Calculated properties

When W3SnS7Se in P3m1 is calculated with optB88-vdW, the calculated band gap Eg is 0.00 eV.

When ferroelectric LiNbO3 in R3c is calculated with HSE06@PBE, the calculated band gap Eg is 5.45 eV. As measured, it has a band gap of 4.0 eV (trigonal).

We ran mBJ on MgZn2O3 in P3m1 (P3m1 order with 17% unlike pairs) and found that its calculated band gap Eg is 2.97 eV. As measured, MgZn2O3 (alloy, P63mc) has a band gap of 3.99 eV (film, optical transmission).

When SrZrO2Se in P4/mmm is calculated with LDA (VWN), the calculated band gap Eg is 1.79 eV.

When C40 NbSi2 in P6422 (-1.5% uniaxial strain along [1-100]) is calculated with r2SCAN meta-GGA, the calculated band gap Eg is 0.00 eV. Experimentally, unstrained NbSi2 (P6222) has a band gap of 0 eV (a metal, no gap).

We ran mBJ on CaYGaO4 in I4mm (on the lattice of CaYAlO4) and found that its calculated band gap Eg is 5.02 eV.

When Cd3Zn3STe5 in Cm (-1.5% biaxial strain in the (001) plane) is calculated with HSE06@PBE, the calculated band gap Eg is 1.43 eV.

When B2 MgAu in Pm-3m (-3% biaxial strain in the (111) plane) is calculated with revPBE+D3(BJ), the calculated band gap Eg is 0.00 eV.

We ran HSE06 hybrid DFT on W3MoSe8 in Imm2 and found that its calculated band gap Eg is 1.33 eV.

When Hf3GeO8 in P-4m2 is calculated with WC, the calculated band gap Eg is 1.18 eV.

When PbSiC2 in P3m1 is calculated with GW (G0W0 from PBE), the calculated band gap Eg is 0.83 eV.

We ran r2SCAN meta-GGA on cubic SbRb3 in Fm-3m and found that its calculated band gap Eg is 1.04 eV. Measurements on it find a band gap of 1.0 eV (cubic, Li3Bi type, p-type).

We ran GLLB-SC on Zn8S7Se in Pm (+3% uniaxial strain along [010], other dimensions held) and found that its calculated band gap Eg is 3.03 eV.

We ran r2SCAN meta-GGA on TiAl in P2/m and found that its calculated band gap Eg is 0.00 eV. When TiAl (phase not stated) is measured, the band gap is 0 eV (metallic, no gap).

We ran LAK on RbMg4LaAs4 in P2/m and found that its calculated band gap Eg is 1.48 eV.

When ZrSSe in P3m1 is calculated with LDA (VWN), the calculated band gap Eg is 0.31 eV. When ZrSSe (alloy, P-3m1) is measured, the band gap is 1.32 eV (optical absorption).

When Ag2S in Cmcm is calculated with HSE06@PBE, the calculated band gap Eg is 2.14 eV. As measured, Ag2S (P21/c) has a band gap of 0.92 eV (powder, diffuse reflectance spectroscopy).

We ran HSE06@PBE on MoWO6 in P4mm (+1.5% uniaxial strain along [100]) and found that its calculated band gap Eg is 1.80 eV.

When GeSiO4 in Cmmm is calculated with HSE06@PBE, the calculated band gap Eg is 4.63 eV.

We ran DFT (PBEsol) on CuCr2Se4 in Fd-3m (-0.8% uniaxial strain along [001]) and found that its calculated band gap Eg is 0.00 eV. Experimentally, unstrained CuCr2Se4 (spinel, Fd-3m) has a band gap of 0 eV (metallic, no gap).

We ran MS2 on Ga2AsSb in P-4m2 (at 1 GPa) and found that its calculated band gap Eg is 0.42 eV. In experiments on GaAs0.5Sb0.5 (alloy, F-43m) at ambient pressure, the band gap is 0.81 eV.

We ran DFT (PBEsol) on MnCoPdNi in Pmm2 (+2% biaxial strain in the (010) plane) and found that its calculated band gap Eg is 0.00 eV.

When BaPbZr2O6 in Amm2 is calculated with HSE06 hybrid DFT, the calculated band gap Eg is 5.04 eV.

We ran HSE06@PBE on MgZn3S2Se2 in P3m1 (at 4 GPa) and found that its calculated band gap Eg is 3.10 eV.